Calculated properties

Pb3ZrTi2O9 (space group Cm) | SevenNet-l3i5+D3(BJ) (machine-learned potential) | mean atomic volume: 13 Å3/atom
PdSe2 (space group Pa-3, cubic), -1.6% uniaxial strain along [110] | DFT-PBEsol | mean atomic volume: 19 Å3/atom [experimental value: unstrained PdSe2 (Pbca): volume = 21.20 Å³/atom (diffraction)]